Compound	Symmetry	System	measured	Method	Remark	Result
GaI3O9	#173	-	optical gap 3.94 eV (at an unstated temperature, by optical measurement)	LDA	doubtful: it relaxed to a cell whose proportions differ from the given one's by over 8%	calculated band gap 1.94 eV
ZrSi3O8	P3m1	-	-	LDA	doubtful: it includes the strain energy of another functional's geometry	energy of formation -3.07 eV/atom
WSeTe	-	free-standing 2D crystal	-	HSE06@PBE	-	calculated band gap 1.76 eV
ordered TiS0.5Se1.5	-	free-standing 2D crystal	-	RPBE	-	work function 5.28 eV
RhPtCo3Al10	#6	+0.75% isotropic strain within the (001) plane	-	PET-OMAD-S (machine-learned potential)	-	energy relative to the unstrained cell 1.290 meV/atom; mean in-plane stress, positive in tension 1.730 GPa
BaSr2P2O8	#166	+1.5% isotropic strain within the (0001) plane	-	PBE	-	mean electron mass 0.43 m_e
ordered SnS0.5Se1.5	#156	-2.25% (0001) biaxial strain, out-of-plane dimension fixed	-	HSE06@PBE	-	calculated smallest direct gap 1.479 eV
Ca2NiNbO6	#11	-	-	PBE+U	-	volume 11.9 Å³/atom
GeZrSi2O8	#38	pressurized to 1.5 GPa	-	PBEsol	-	mean electron mass 0.36 m_e
zeta′-Au5Sn	-	-2.25% isotropic strain within the (0001) plane	-	PBE	-	density of states within about 0.2 eV of the Fermi level 0.262 states/eV per atom; mean in-plane stress, positive in tension -4.197 GPa
Te4Se5	#1	67% unlike-species pairs, P1 ordering	-	PET-OMAD-S (machine-learned potential)	-	energy of formation 0.00 eV/atom
rock-salt SnTe	Fm-3m	+1.6% uniaxial strain along [110]	unstrained SnTe (Fm-3m): density 6.44 g/cm³	r2SCAN	-	density 6.286 g/cm³; mean distance to the nearest neighbour 3.185 Å; shortest distance from Sn to its first shell of neighbours 3.185 Å; longest distance from Sn to its first shell of neighbours 3.197 Å; mean transverse strain -0.579 %
NaFe2O3	#164	-	-	PBEsol	not the ground state	largest spin moment on one atom 3.838 μB
GaN	Fmm2	at 1.5 GPa	-	PET-MAD-S 1.6 (machine-learned potential)	doubtful: it includes the strain energy of another functional's geometry	enthalpy relative to the P63/mmc structure -51.36 meV/atom
BiSbTe3	R3m	-	-	GW (G0W0@PBE)	-	calculated band gap 0.28 eV
HgZn4S3Se2	#160	-	-	PBE	-	mean electron mass 0.10 m_e
VRuSi	#216	-	-	PBE	-	density of states within about 0.2 eV of the Fermi level 1.525 states/eV per atom; mean Fermi velocity 2.240 10⁵ m/s
CSi7	#38	under uniaxial strain of -1% in the [010] direction	-	PBEsol	-	density of states within about 0.2 eV of the Fermi level 0.107 states/eV per atom; energy relative to the unstrained cell 0.958 meV/atom; uniaxial stress, positive in tension -1.780 GPa
Sn2CGe	P3m1	-	-	PBEsol	-	energy of formation 0.51 eV/atom
AgInAu2Sn	P3m1	at 2 GPa	-	revPBE	-	volume 22.8 Å³/atom
Al2CoCu	P4/mmm	-	-	r2SCAN	without LO-TO splitting	top optical phonon 369 cm-1
Na2FeO4	#63	FM state	-	r2SCAN	-	net moment 0.29 μB/atom
cubic perovskite SrNbO3	Pm-3m	-	-	SCAN	doubtful: the k-mesh, or the interpolation on it, may be too coarse	density of states at the Fermi level 0.253 states/eV per atom
SrCaTiSnO6	#99	-	-	rigid-ion Morse (force field)	-	lowest optical phonon at the zone centre (negative if imaginary) 66.99 cm⁻¹
ordered AlAs0.5Sb0.5	#160	under uniaxial strain of +2% in the [11-20] direction	-	PBEsol	-	energy relative to the unstrained cell 2.691 meV/atom; uniaxial stress, positive in tension 1.663 GPa
WSe2	-	sheet	-	PBEsol	-	calculated smallest direct gap 1.701 eV
ordered Si2.5Ge0.5N4	#6	-	-	PBE	-	mean electron mass 0.46 m_e
hexagonal CdSe	-	-	shear modulus 15.3 GPa, Young's modulus 42 GPa, C11 74.6 GPa, C12 45.2 GPa, C13 39.3 GPa (at room temperature, on a single crystal)	PW91	-	shear modulus (Hill average) 14.89 GPa; Young's modulus (Hill average) 40.31 GPa; elastic constant C11 66.94 GPa; elastic constant C12 38.46 GPa; elastic constant C13 31.75 GPa
Nb2W2Mo3	#160	pressurized to 20 GPa	-	BLYP	-	density of states within about 0.2 eV of the Fermi level 0.774 states/eV per atom
ErAgSn	F-43m	-	-	SevenNet-0 (machine-learned potential)	without LO-TO splitting	top optical phonon 138 cm-1
clinopyroxene NaMnGe2O6	-	-	-	PBE+U	-	net moment 0.40 μB/atom
NiPt2	#225	-	-	PBE	-	density of states within about 0.2 eV of the Fermi level 1.250 states/eV per atom; spin polarisation near the Fermi level -41.53 %; shear modulus (Hill average) 16.07 GPa; Young's modulus (Hill average) 46.83 GPa; elastic constant C11 185.6 GPa; elastic constant C12 179.0 GPa